DFT results

## Ni$_{3}$Co$_{3}$Pd$_{2}$Fe (P31m)
PET-OMat-S (machine-learned potential) results
shear modulus (Hill average): 90.08 GPa
Young's modulus (Hill average): 235.3 GPa
highest zone-centre vibration of the computed cell: 272.3 cm⁻¹
energy of mixing from FeCoNi and PdCoNi in the P3m1 structure: -23.01 meV/atom

## Bi$_{3}$TeSe$_{2}$ (P3m1)
MACE-MPA-0+D3(BJ) (machine-learned potential) results
shear modulus (Hill average): 16.73 GPa
Young's modulus (Hill average): 43.84 GPa
elastic constant C11: 69.05 GPa
elastic constant C12: 27.05 GPa
elastic constant C13: 29.73 GPa
elastic constant C33: 43.25 GPa

## c-boron arsenide
DFT-PBE results
shear modulus (Hill average): 124.9 GPa
Young's modulus (Hill average): 284.8 GPa
elastic constant C11: 266.3 GPa
elastic constant C12: 64.72 GPa
elastic constant C44: 144.1 GPa
Poisson's ratio (Hill average): 0.140
measured: shear modulus 128 GPa (zinc blende, single crystal, from measured elastic constants), Young's modulus 388 GPa (cubic, single crystal), C11 285 GPa (cubic, single crystal, 298 K), C12 79.5 GPa (zinc blende, single crystal, from C11 and literature bulk modulus), C44 173 GPa (single crystal, 295 K, picosecond interferometry), Poisson's ratio 0.22 (cubic)

## Hf2Nb4C5 (C2)
PET-OMat-S (machine-learned potential) results
shear modulus (Hill average): 150.4 GPa
Young's modulus (Hill average): 368.0 GPa